Simulation summary

PBEsol run on monoclinic Ge2SSe in P21/c (remark: doubtful: it includes the strain energy of another functional's geometry) finished: energy relative to the Pm ordering = -1.026 meV/atom
PBEsol run on 2H-AgGaO2 (remark: without LO-TO splitting) finished: maximum zone-center phonon frequency (no LO-TO splitting) = 684 cm^-1 [experimental value: AgGaO2 (3-layer polytype, R-3m): highest zone-centre phonon 674 cm⁻¹ (powder, Raman)]
PBEsol run on trigonal PtRhNiAl3 in P3m1 finished: volume = 13 Å³ per atom
PBEsol run on trigonal TaMo2N3 in P-3m1, at 6 GPa finished: theoretical E_gap = 0.0 eV
PBE+D3(BJ) run on monoclinic SbB7N8 in Cm (remark: doubtful) finished: electronic density of states near the Fermi level (within about 0.4 eV) = 0.047 states/eV per atom
spline MEAM (force field) run on α-Ta, (001) plane strained biaxially by -2% finished: volume = 18 Å³ per atom [experimental value: unstrained Ta (Im-3m): volume 18.01 Å³/atom (diffraction)]
HSE06 run on InSe, sheet finished: electron affinity χ = 3.9 eV
PBEsol run on monoclinic Mg3Cd4SeTe6 in Cm finished: volume = 33 Å³ per atom
GFN1-xTB (tight binding) run on NbSe2, isolated sheet (remark: without LO-TO splitting) finished: maximum zone-center phonon frequency (no LO-TO splitting) = 265 cm^-1
PBEsol run on monoclinic Hf5ZrN6 in P2/m, +2.25% shear, axes [010] and [001] finished: average nearest-neighbour interatomic distance = 2.221 angstrom, shortest center-to-vertex distance in the Hf coordination polyhedron = 2.200 angstrom, maximum distance from Hf to its first-shell neighbors = 2.276 angstrom
PET-MAD-S 1.6 (machine-learned potential) run on orthorhombic In4Al2P5As in Pmm2 finished: arithmetic mean of the Voigt and Reuss shear moduli = 34.38 GPa, Young's modulus (Voigt–Reuss–Hill average) = 88.19 GPa, Hill-averaged Poisson ratio = 0.283, theoretical Vickers hardness (H_v, empirical model) = 5.191 GPa, longitudinal acoustic velocity (polycrystalline average) = 5.178 km/s, v_t (polycrystal) = 2.849 km/s
SevenNet-l3i5 (machine-learned potential) run on hexagonal Hf3P2S3 in P-62m finished: volume = 19 Å³ per atom
PBEsol run on monoclinic In2AlAs3 in Cc, (010) plane strained biaxially by +1% finished: strain energy E_s = 1.918 meV/atom, average in-plane stress (tensile positive) = 1.177 GPa
PET-MAD-S 1.6 (machine-learned potential) run on hexagonal Co2Si in P63/mmc, at 6 GPa finished: volume = 10 Å³ per atom [experimental value: Co2Si (Pnma) at ambient pressure: volume 10.89 Å³/atom (diffraction)]
SevenNet-l3i5 (machine-learned potential) run on Si2GeO6 in C222, +2.25% biaxial strain in the (001) plane, other dimensions held finished: strain energy E_s = 11.19 meV/atom, average in-plane stress (tensile positive) = 5.208 GPa
PBEsol run on YLuAl2O6 in P-3m1, at 20 GPa finished: volumetric strain = -8.345 %